[DFT (LDA)] chalcopyrite-type ZnGeP2, copper replacing germanium, 1/8 substitution: calculated largest energy gap near the Fermi level = 0.737 eV, calculated energy gap between occupied and unoccupied states = 0.000 eV; vs measured: undoped ZnGeP2 (chalcopyrite, I-42d): band gap = 2.2 eV (298 K)
[DFT (r2SCAN)] GaTaO4 (Pnc2): calculated largest energy gap near the Fermi level = 3.977 eV, calculated energy gap between occupied and unoccupied states = 3.977 eV; vs measured: GaTaO4 (P2/c): band gap = 4.61 eV (powder, diffuse reflectance)